First-principles data

Compound, Space group, Case, Theory, Remark, Result, lab value
antiperovskite InSc3N, No. 221, -, PET-OMat-S (machine-learned potential), -, V/N 17.9 Å^3/atom, volume = 17.60 Å³/atom (diffraction)
monoclinic SnAuAg4, No. 5, -3.6% uniaxial strain along [001], DFT-HSE06, doubtful, strain energy per atom 3.824 meV/atom, -
trigonal SnLuSbO6, No. 149, -, DFT-r2SCAN, without LO-TO splitting, highest optical phonon frequency at Γ 684 cm⁻¹, -
Ta3TiC2, Pm, -, SCAN, -, computed bandgap energy 0.00 eV, -
trigonal Cu2PbSrSb2, No. 164, -, DFT-PBEsol, -, density of electronic states g(E) within roughly 0.2 eV on either side of the Fermi level 0.185 states/eV per atom; Hill-averaged shear modulus G_H 28.47 GPa; modulus of elasticity (Hill average) 73.32 GPa; second-order elastic constant C11 115.5 GPa; second-order elastic constant C12 54.01 GPa; second-order elastic constant C13 37.94 GPa, -
orthorhombic SnAg2Se2Te, No. 36, -, DFT-HSE06, -, computed bandgap energy 0.76 eV, -
RbK2InCl4, P2/m, -0.75% biaxial strain in the (001) plane, DFT-PBEsol, -, lowest optical-branch frequency at the BZ center (negative for an imaginary mode) 36.56 cm⁻¹; ⟨ε_∞⟩ 2.936; directionally averaged long-wavelength refractive index 1.714, -
BaAu2Bi2, P21/m, on the lattice of BaAu2Sb2, DFT-PBEsol, -, density of electronic states g(E) within roughly 0.2 eV on either side of the Fermi level 0.318 states/eV per atom, -
BaY2Si6, R-3m, -, PET-OMat-S (machine-learned potential), without LO-TO splitting, highest optical phonon frequency at Γ 408 cm⁻¹, -
tetragonal PtMgSrGe2, No. 119, +2.25% biaxial strain in the (001) plane, HSE12, -, V/N 21.0 Å^3/atom, -
tetragonal ZrHfGe2O8, No. 119, +0.8% biaxial strain in the (100) plane, DFT-PBEsol, -, V/N 11.8 Å^3/atom, -
rhombohedral SnPbSc2O6, No. 146, "+3% biaxial strain in the (0001) plane, other dimensions held", DFT-HSE06, -, average nearest-neighbor distance 2.130 angstrom; d_min(Sn–first shell) 2.103 angstrom; distance from Sn to its farthest first-shell neighbor 2.133 angstrom, -
orthorhombic W2TaSi6, No. 21, -, HISS, -, density of electronic states g(E) within roughly 0.2 eV on either side of the Fermi level 0.190 states/eV per atom, -
ReFePt, P3m1, -, DFT-r2SCAN, not the ground state, density of electronic states g(E) within roughly 0.2 eV on either side of the Fermi level 1.011 states/eV per atom; average v_F 3.617 10⁵ m/s; spin polarization around the Fermi energy -29.57 %; maximum atom-resolved spin moment 3.055 μB, -
PdCuIn2, Fm-3m, -, DFT-r2SCAN, -, ρ_calc 9.714 g/cm3; average nearest-neighbor distance 2.810 angstrom; lattice parameter a 6.489 angstrom; average of the 8 shortest interatomic distances from the Cu site 2.810 angstrom, -
hexagonal Al3PdLa3Si2, No. 189, -, DFT (LDA), -, E_form -0.71 eV/atom, -